Calculated properties

According to PET-OMAD-S (machine-learned potential), orthorhombic Mo4V in No. 69 has an average volume per atom of 14.9 A^3/atom.

At the MACE-MPA-0 (machine-learned potential) level, tetragonal O3RuSr in No. 140 (+1% biaxial strain in the (110) plane) shows an average volume per atom of 12.7 A^3/atom. Measurements on unstrained O3RuSr (Pnma) find a volume of 12.08 Å³/atom (diffraction).

At the GGA-PBEsol level, rhombohedral Al4Cd in No. 166 shows an average volume per atom of 17.4 A^3/atom.

At the PBE+U level, rhombohedral BaCr4O8 in No. 148 shows an average volume per atom of 13.4 A^3/atom.